DFT results

TaFePtPd (I-4m2), -1% biaxial strain in the (001) plane; GGA-PBEsol (remark: without LO-TO splitting); highest Γ-point phonon frequency: 184 1/cm
Mg2GeSiAs4 (I-42m); BEEF-vdW; formation energy per atom: -0.22 eV/atom
TiNbRu3Ga (Amm2), under uniaxial strain of -1.5% in the [001] direction; HSEsol; calculated bandgap energy: 0.00 eV
Mo5GeSi4 (P4/mmm); GGA-PBEsol (remark: doubtful); DOS within ~0.2 eV of EF: 1.070 states/eV per atom
Sr2SeTe (R-3m); r2SCAN meta-GGA; ρ: 4.631 g/cm3; average nearest-neighbour interatomic distance: 3.215 Å; cell length a: 4.586 Å; c: 22.55 Å; shortest interatomic distance involving Sr: 3.182 Å
Sc2SnSiO7 (Cm), in the Sc2SnGeO7 lattice; GGA-PBEsol; static relative permittivity: 12.2
NbWAl (Imma); HSE12s+SOC; DOS within ~0.4 eV of EF: 0.422 states/eV per atom
barium metatantalate (Pbam); HISS; vt (polycrystal): 3.091 km/s; Debye temperature from elastic wave velocities: 428.2 K
Ca2CdSe2F2 (P-4m2); GGA-PBEsol (remark: doubtful); harmonic mean of the directional hole effective masses: 0.907 m_e
SrGaB2O6 (R-3), +1% biaxial strain in the (0001) plane, other dimensions held; r2SCAN meta-GGA; lowest zone-center optical phonon frequency (negative if imaginary): 122.1 1/cm
Ca2LaTaO6 (C2/m); MACE-MPA-0 (machine-learned potential); polycrystalline shear modulus in the Voigt-Reuss-Hill approximation: 50.46 GPa; isotropic Young's modulus in the Voigt–Reuss–Hill (VRH) scheme: 133.7 GPa; ν_VRH: 0.325; vL (polycrystal): 5.879 km/s; vt (polycrystal): 2.995 km/s; Debye temperature from elastic wave velocities: 408.4 K
Cu2GaBS4 (I-4); GGA-PBEsol; long-wavelength index of refraction (isotropic average): 2.931
C2H3AgClN (P21/m), at 4.5 GPa; r2SCAN+D3(BJ) (remark: without LO-TO splitting); highest Γ-point phonon frequency: 3141 1/cm
AgInSiSe4 (I-4); r2SCAN meta-GGA; electron band mass: 0.20 m_e
NbTiSi4 (C2/m); r2SCAN meta-GGA; ρ: 4.899 g/cm3; average nearest-neighbour interatomic distance: 2.638 Å; cell length a: 8.859 Å; b lattice parameter: 3.367 Å; c: 6.130 Å; β (conventional cell): 110.2 °
Hf2AgNi (Amm2); GGA-PBEsol; ν_VRH: 0.395; vL (polycrystal): 3.852 km/s; vt (polycrystal): 1.602 km/s; Debye temperature from elastic wave velocities: 207.7 K
ScZn2Ga (P4/mmm); optB86b-vdW; DOS within ~0.2 eV of EF: 0.585 states/eV per atom; Fermi-surface average of vF: 5.686 10⁵ m/s
scandium orthoarsenate (Pbcn); HSE06 hybrid DFT; electron band mass: 1.84 m_e
Na2TlNbO4 (I-42m); MACE-MPA-0 (machine-learned potential) (remark: doubtful: it relaxed to a cell whose proportions differ from the given one's by over 8%); formation energy per atom: -2.06 eV/atom
Pb2Sn2MgTe5 (R3m); r2SCAN meta-GGA; ρ: 6.771 g/cm3; average nearest-neighbour interatomic distance: 3.145 Å; cell length a: 4.494 Å; c: 55.28 Å; Mg-site bond length averaged over the 2 nearest neighbours: 3.008 Å
γ-TaNO; r2SCAN meta-GGA (remark: without LO-TO splitting); highest Γ-point phonon frequency: 966 1/cm [measured: TaNO (P21/c): highest zone-centre phonon = 835 cm⁻¹ (powder, Raman at ambient conditions)]
Sc6Lu2InS3 (C2/m); r2SCAN meta-GGA; formation energy per atom: -1.12 eV/atom
Mg2OS (Pmmn); HSE06 hybrid DFT; calculated minimum direct band gap: 4.375 eV
Sc4TiO4 (I4/m); GGA-PBEsol; V/N: 11.6 Å3/atom
KRhSe2 (P-3m1); r2SCAN+D3(BJ)-ATM (remark: without LO-TO splitting); highest Γ-point phonon frequency: 235 1/cm
PbBr3 (C2/m), +1.12% shear strain between [100] and [010]; r2SCAN+rVV10; lowest zone-center optical phonon frequency (negative if imaginary): 27.60 1/cm
TiPtPd2 (P4/mmm); SCAN; formation energy per atom: -0.85 eV/atom
SrLa2 (I4/mmm); WC; DOS within ~0.2 eV of EF: 1.069 states/eV per atom; Fermi-surface average of vF: 3.057 10⁵ m/s; polarization-averaged intraband plasma energy: 2.965 eV; bare in-plane plasma frequency ωp,ab: 3.384 eV; unscreened plasma frequency along c: 1.864 eV; orientationally averaged ρλ figure of merit: 20.04 10⁻¹⁶ Ω m²
Sn4S7Te (R3m); DFT-LDA; lowest zone-center optical phonon frequency (negative if imaginary): 53.08 1/cm
HfTiZn4Al2 (P-6m2); PET-OMat-S (machine-learned potential); K0: 93 GPa
Rb2VF4 (I4/mmm), biaxially strained by +0.5% in the (001) plane; r2SCAN+D3(BJ); largest single-site spin moment (m_max): 2.410 μB; E(ε) − E(0): 0.335 meV atom⁻¹; direction-averaged in-plane stress σip (positive for tension): 0.634 GPa
AcLaTl2Se2S2 (P2/m); HSE06 hybrid DFT; formation energy per atom: -1.64 eV/atom